Calculated properties

Mg3Mn3Se2Te4 (space group P3m1, no. 156) by DFT (PBEsol) -> bulk modulus 44 GPa
delta-VN by DFT (PBEsol) (remark: without LO-TO splitting) -> highest zone-center phonon 393 cm-1
MgPd5Al4 (space group P4/mmm, no. 123), -2% isotropic strain within the (100) plane by r2SCAN meta-GGA -> density of states within about 0.2 eV of the Fermi level 0.325 states/eV per atom, mean in-plane stress, positive in tension -2.966 GPa
Au3TaTe4 (space group P-42m, no. 111) by r2SCAN meta-GGA -> formation energy -0.1 eV/atom
CaBr2 (space group Pnma) by vdW-DF3-opt1 -> volume 32 Å³/atom [lab value: CaBr2 (Pnnm): volume 32.74 Å³/atom (diffraction)]
Ca2Ir4CdSi3 (space group P-4m2, no. 115) by AM05 -> density of states within about 0.2 eV of the Fermi level 0.326 states/eV per atom
L12 Cu3Ag by EAM (force field) -> shear modulus (Hill average) 20.07 GPa, Young's modulus (Hill average) 56.66 GPa, elastic constant C11 116.1 GPa, elastic constant C12 102.9 GPa, elastic constant C44 40.37 GPa, Poisson's ratio (Hill average) 0.412
Ac2HfN2S2 (space group I4/mmm), +1.5% uniaxial strain along [001] by MN15-L -> electron effective mass 0.40 m_e
CaFe2C2 (space group I4/mmm, no. 139), at 4 gigapascals by r²SCAN-L -> density of states within about 0.2 eV of the Fermi level 0.561 states/eV per atom
Ti8Ir3Ag (space group P4/mmm), on the lattice of Ti8Co3Ag by r2SCAN meta-GGA -> mean distance to the nearest neighbour 2.681 Å, mean distance from the Ir site to its 8 nearest neighbours 2.649 Å
Zr3V (space group Cmcm, no. 63), constrained to the Nb3V lattice by vdW-DF2 -> density of states within about 0.2 eV of the Fermi level 1.243 states/eV per atom
InAu2Al2P5 (space group C2221, no. 20), constrained to the InGa2Al2P5 lattice by DFT (PBEsol) -> density of states within about 0.4 eV of the Fermi level 0.399 states/eV per atom